DFT results

crystal; symmetry; system; theory; remark; result; experiment
AsN9; R-3; on the lattice of SbN9; DFT-LDA; -; direction-averaged hole mass m_h (harmonic mean) 2.522 m_0; -
ordered HgSn0.5Si0.5P2; I-4; -; DFT (r2SCAN); -; "direction-averaged hole mass m_h (harmonic mean) 0.189 m_0; G_H 37.70 GPa; aggregate Young's modulus Y (VRH) 96.74 GPa; second-order elastic constant C11 108.6 GPa; second-order elastic constant C12 54.90 GPa"; -
barium manganese sulfide (Ba2MnS3); Pnma; -; r²SCAN+rVV10; not the ground state; "direction-averaged hole mass m_h (harmonic mean) 0.781 m_0; largest atomic spin magnetic moment 4.079 Bohr magnetons"; ordered moment 3.38 μB (orthorhombic Pnma, single crystal, for Mn, 4 K, single-crystal neutron diffraction)
beryllium cadmium sulfide (BeCd3S4); I-42m; +2% axial strain along [110] at fixed cross-section; DFT (PBEsol); -; "direction-averaged hole mass m_h (harmonic mean) 0.376 m_0; strain energy 2.581 meV/atom; uniaxial normal stress (compression negative) 2.131 GPa"; -
chalcopyrite CuAlTe2; -; -; DFT (r2SCAN); -; direction-averaged hole mass m_h (harmonic mean) 0.325 m_0; -
C3H5ClN2Se; P21/c; -; r²SCAN+rVV10; doubtful; direction-averaged hole mass m_h (harmonic mean) 3.393 m_0; -
C18H16N2O4; P-1; (100) biaxial strain, ε = -1%; DFT (r2SCAN); doubtful; direction-averaged hole mass m_h (harmonic mean) 4.740 m_0; -
cesium magnesium iridium chloride (CsMgIrCl6); P312; -; hybrid DFT (HSE06); doubtful; direction-averaged hole mass m_h (harmonic mean) 3.183 m_0; -
Na2ScBiSe2S2; P2/m; (001) biaxial strain, ε = +1.5%; v2-sregTM; -; "direction-averaged hole mass m_h (harmonic mean) 0.436 m_0; median of the energy distribution of optical transitions 4.316 eV"; -
ordered Mg0.25Zn0.75Se0.5Te0.5; Pmm2; -; DFT (PBEsol); -; "direction-averaged hole mass m_h (harmonic mean) 0.264 m_0; G_H 21.05 GPa; aggregate Young's modulus Y (VRH) 55.72 GPa; Poisson's ratio (Hill) 0.324; longitudinal wave velocity of the polycrystalline aggregate 4.007 km s⁻¹"; -
InSiO3; P-31m; -; DFT (PBEsol); -; "direction-averaged hole mass m_h (harmonic mean) 0.973 m_0; G_H 54.64 GPa; aggregate Young's modulus Y (VRH) 143.0 GPa; second-order elastic constant C11 237.6 GPa; second-order elastic constant C12 96.16 GPa"; -
ordered Ba0.5Sr0.5SnSe2; P2/m; -; TASK; doubtful; direction-averaged hole mass m_h (harmonic mean) 0.366 m_0; -
IrAsTe; Pca21; under uniaxial strain of -1.5% in the [010] direction; TASK; -; "direction-averaged hole mass m_h (harmonic mean) 0.319 m_0; median of the energy distribution of optical transitions 4.255 eV"; -
Sr2HFBr2; P-4m2; at the lattice parameters of Ba2HFBr2; MVS; doubtful; direction-averaged hole mass m_h (harmonic mean) 1.437 m_0; -
CrSCl; Pmmn; -0.5% biaxial strain in the (001) plane; rev-vdW-DF2; -; "direction-averaged hole mass m_h (harmonic mean) 0.392 m_0; largest atomic spin magnetic moment 2.878 Bohr magnetons; E_MCA (positive: easy axis, negative: easy plane) -0.011 meV/atom; volumetric magnetocrystalline anisotropy K_mc (positive for easy axis, negative for easy plane) -0.087 MJ/m³; atomic orbital magnetic moment (most magnetic element) -0.021 Bohr magnetons; strain energy 0.533 meV/atom"; -
Li4OBr2; I4/mmm; +2% biaxial strain parallel to (110), zero out-of-plane strain; DFT (r2SCAN); doubtful; direction-averaged hole mass m_h (harmonic mean) 2.425 m_0; -
InPbI3; Cmcm; -; LAK; -; direction-averaged hole mass m_h (harmonic mean) 1.195 m_0; -
ordered CdAl1.5Ga0.5Te4; C2; -; SCAN; -; direction-averaged hole mass m_h (harmonic mean) 0.340 m_0; -
scandium silver oxide (ScAgO2); P63/mmc; -; mBJ; -; direction-averaged hole mass m_h (harmonic mean) 1.601 m_0; -
CCl3F3Si; C2/m; -; r²SCAN+D3(BJ); doubtful; direction-averaged hole mass m_h (harmonic mean) 2.701 m_0; -
lead molybdenum oxide (PbMoO4); I41/amd; -; r²SCAN-L; -; direction-averaged hole mass m_h (harmonic mean) 0.659 m_0; -
TiSi2O6; C2; [001], [010] shear strain component = +5.4%; DFT-LDA; doubtful; direction-averaged hole mass m_h (harmonic mean) 2.224 m_0; -
Bi3O4I; P4/mmm; -; DFT (PBEsol); doubtful; direction-averaged hole mass m_h (harmonic mean) 2.761 m_0; -
yttrium iodide (YI3); -; isolated sheet, at the lattice parameters of NpI3; EV93; -; direction-averaged hole mass m_h (harmonic mean) 0.722 m_0; -
PbSi4O9; C2; -; DFT (PBEsol); doubtful; direction-averaged hole mass m_h (harmonic mean) 2.509 m_0; -
R-Nb2O5; C2/m; (100) biaxial strain, ε = +1.5%; hybrid DFT (HSE06); doubtful; direction-averaged hole mass m_h (harmonic mean) 1.915 m_0; -
C6H6O4; P21; -; optB88-vdW; doubtful; direction-averaged hole mass m_h (harmonic mean) 4.028 m_0; -
beryllium mercury magnesium sulfide (BeHgMgS3); Imm2; -; DFT-LDA; -; direction-averaged hole mass m_h (harmonic mean) 0.437 m_0; -
BaSbO3; C2/m; under uniaxial strain of +0.75% in the [001] direction; DFT (PBEsol); doubtful; direction-averaged hole mass m_h (harmonic mean) 0.627 m_0; -
lead iodide (PbI2); -; isolated sheet, in-plane strain: +1%, biaxial; DFT (PBEsol); -; "direction-averaged hole mass m_h (harmonic mean) 1.201 m_0; strain energy 0.659 meV/atom; mean in-plane stress (σ_xx + σ_yy)/2 (negative in compression) 0.181 N/m"; -
Li4HF3; Pm-3m; under uniaxial strain of +1.5% in the [111] direction; DFT (r2SCAN); doubtful: the differences between the cells may be largely numerical noise or rounding; direction-averaged hole mass m_h (harmonic mean) 2.078 m_0; -
BI3; P63/m; 2 GPa; TASK; doubtful; direction-averaged hole mass m_h (harmonic mean) 1.345 m_0; -